Task: estimate the LDA result for monoclinic ordered NbAs0.25P0.75 (space group Cc, no. 9) (Cc order with 50% unlike pairs).
Answer: volume per atom 15.8 Å^3/atom

Task: estimate the PBEsol result for CsCl-type NiMn (at 20 GPa).
Answer: volume per atom 10.8 Å^3/atom
As measured, NiMn (Pm-3m) at ambient pressure has a volume of 13.23 Å³/atom (diffraction).

Q: What does PET-MAD-S 1.6 (machine-learned potential) give for orthorhombic W3GeO8 (space group Pmmm, no. 47)?
A: The volume per atom is 10.7 Å^3/atom.

Task: estimate the PBEsol result for B35 iron germanide (no spin).
Answer: volume per atom 13.6 Å^3/atom
Experimentally, FeGe (P213) has a volume of 12.89 Å³/atom (diffraction).